{"compound": "rhombohedral Zr₂Rh₃Si", "space_group": "R3̄m", "method": "GGA-PBEsol", "volume [Å³ per atom]": 15.6}
{"compound": "rhombohedral Ca₂CdZnSe₄", "space_group": "R3m", "method": "GGA-PBEsol", "volume [Å³ per atom]": 29.5}
{"compound": "cubic NaSrP", "space_group": "F4̄3m", "method": "PET-MAD-S 1.6 (machine-learned potential)", "volume [Å³ per atom]": 29.1}
{"compound": "trigonal ZrSn₃S₃Se₅", "space_group": "P3m1", "method": "rVV10", "volume [Å³ per atom]": 25.6}
{"compound": "tetragonal manganese aluminum (MnAl)", "space_group": "P4/mmm", "system": "under an applied pressure of 5 GPa", "method": "GGA-PBEsol", "volume [Å³ per atom]": 12.0}
{"compound": "IrPdGe", "space_group": "P-62m", "method": "r2SCAN+SOC", "volume [Å³ per atom]": 15.1}
{"compound": "orthorhombic ReIr₅", "space_group": "Cmmm", "method": "PET-OMAD-S (machine-learned potential)", "volume [Å³ per atom]": 14.1}
{"compound": "rhombohedral tin selenide (SnSe)", "space_group": "R3̄m", "method": "BEEF-vdW", "remark": "doubtful: it relaxed to a cell whose proportions differ from the given one's by over 8%", "volume [Å³ per atom]": 33.2, "measured": "SnSe (Fm-3m): volume = 27.27 Å³/atom (diffraction)"}